Q: What does r²SCAN give for ordered AgGa0.5Al0.5S2 (No. 82)?
A: The cell volume per atom is 21.4 A^3/atom.

Q: What does r²SCAN give for Co3Sn2S2 (R-3m)?
A: The cell volume per atom is 15.4 A^3/atom.
Experiment gives it a volume of 15.54 Å³/atom (diffraction).

Task: estimate the r²SCAN result for Cu3Ag (No. 129).
Answer: cell volume per atom 12.9 A^3/atom

Task: estimate the optB86b-vdW result for Ga2BiSb (No. 122).
Answer: cell volume per atom 30.9 A^3/atom

Task: estimate the r2SCAN+rVV10 result for hexagonal BN.
Answer: cell volume per atom 8.8 A^3/atom
Experimentally, it has a volume of 9.04 Å³/atom (diffraction).

Q: What does r2SCAN+U give for BiCo2O6 (No. 162)?
A: The cell volume per atom is 10.2 A^3/atom.

Task: estimate the r²SCAN result for BaP3 (No. 14).
Answer: cell volume per atom 25.4 A^3/atom

Task: estimate the HSE06 result for corundum-type In2O3.
Answer: cell volume per atom 12.7 A^3/atom
Experimentally, it has a volume of 12.61 Å³/atom (diffraction).

Task: estimate the r²SCAN result for Sc3AsS2 (No. 71).
Answer: cell volume per atom 18.6 A^3/atom

Task: estimate the r²SCAN result for Ca2InSbN4 (No. 31).
Answer: cell volume per atom 16.6 A^3/atom

Task: estimate the r²SCAN result for FeGa (No. 53).
Answer: cell volume per atom 13.0 A^3/atom
When FeGa (R-3m) is measured, the volume is 13.33 Å³/atom (diffraction).

Task: estimate the r²SCAN result for Hf3GaN (No. 221).
Answer: cell volume per atom 16.8 A^3/atom